At the DFT (r2SCAN) level, Os2WLi [Fm-3m] shows a formation energy of 0.03 eV atom⁻¹. According to evGW0 from r2SCAN, LiF·2H2O [I-42d] has an evGW0 direct band gap of 11.62 eV. In the lab, IrTe2 (C2) shows a volume of 23.77 Å³/atom (100 K, diffraction). At the DFT (r2SCAN) level, pyrite-type iridium ditelluride shows an average volume per atom of 22.9 Å³ per atom. According to DFT (r2SCAN), GaEuSi [P6_3/mmc] has an average volume per atom of 22.1 Å³ per atom. When YbO (Fm-3m) is measured, the volume is 14.35 Å³/atom (diffraction). According to DFT (r2SCAN), ytterbium monoxide [Fm-3m] has an average volume per atom of 13.5 Å³ per atom. According to hybrid DFT (HSE06), Ag3Cs3P2 [R-3m] has a calculated energy gap of 2.11 eV. At the hybrid DFT (HSE06) level, NaMnF4 [I41md] shows a calculated min. direct gap of 4.42 eV. At the DFT (PBE) level, ErRuSn [P-62m] shows a formation energy of -0.52 eV atom⁻¹. According to r2SCAN+U+rVV10, Fe4O5Cl2 [Immm] has a formation energy of -1.47 eV atom⁻¹. According to r2SCAN+rVV10, Tl2ZrB2O6 [R-3m] has a volumetric mass density of 6.68 g/cm³, a signed distance to the hull of all other phases (positive above) of 0 meV atom⁻¹ and an E_coh of 6.15 eV atom⁻¹. According to DFT (r2SCAN), WFeB [Pnma] (no spin) has a shear elastic modulus of 177 GPa and a modulus of elasticity of 456 GPa. At the DFT (PBEsol) level, KNbOF3 [P4mm] shows a formation energy of -2.69 eV atom⁻¹. At the vdW-DF3-opt2 level, SrCaF4 [R-3m] shows a volumetric mass density of 3.81 g/cm³ and a signed distance to the hull of all other phases (positive above) of 14 meV atom⁻¹. According to r2SCAN+rVV10, Zr2Sc3K3O10 [C2/m] has an average volume per atom of 15.3 Å³ per atom. According to DFT (r2SCAN), ordered Cs0.75Rb0.25O [C2] has a magnetic moment per atom of 0.00 μB per atom. According to DFT (r2SCAN), SnRa2 [Pnma] has a volumetric mass density of 6.48 g/cm³, a signed distance to the hull of all other phases (positive above) of -54 meV atom⁻¹ and an E_coh of 2.69 eV atom⁻¹. Experimentally, K2S2O7 (C2/c) has a density of 2.512 g/cm³ (298 K). According to DFT (PBEsol), potassium pyrosulfate [P1] has a volumetric mass density of 2.31 g/cm³. At the DFT (r2SCAN) level, Al2Zr6O [Fm-3m] shows a formation energy of -0.87 eV atom⁻¹. According to r2SCAN+rVV10, TlCdICl2 [C2/c] has a magnetic moment per atom of 0.00 μB per atom. At the an independent-particle absorption spectrum (r2SCAN+rVV10, shifted to HSE06's gap) level, Sn2InI4Cl [Fmm2] (gap: HSE06, wavelength: 589, thickness: 500) shows a calculated optical absorption edge minus bandgap of 0.42 eV, a polarization anisotropy of the absorption onset of 0.23 eV, an α at λ = 589 nm of 0.00 per μm, a photovoltaic efficiency limit for an absorber thickness of 500 nm of 12.8 %, a n(589 nm) of 3.03 and a Δn at 589 nm of 0.316. At the hybrid DFT (HSE06) level, sederholmite (nickel selenide) shows a calculated min. direct gap of 1.77 eV. At the hybrid DFT (HSE06) level, CaNaP [F-43m] shows a calculated min. direct gap of 2.76 eV. According to r2SCAN+U, MnNi3Na3O8 [C2/m] (remark: the magnetic order is undecided) has a largest local moment of 2.61 μ_B, a saturation magnetization of 0.30 T and a FM stabilisation energy against the most favourable competing order of -18 meV per magnetic atom. According to r2SCAN+U, KV2O4 [Pmmn] (remark: the magnetic order is undecided) has a largest local moment of 1.40 μ_B, a saturation magnetization of 0.37 T and a FM stabilisation energy against the most favourable competing order of 0.0 meV per magnetic atom.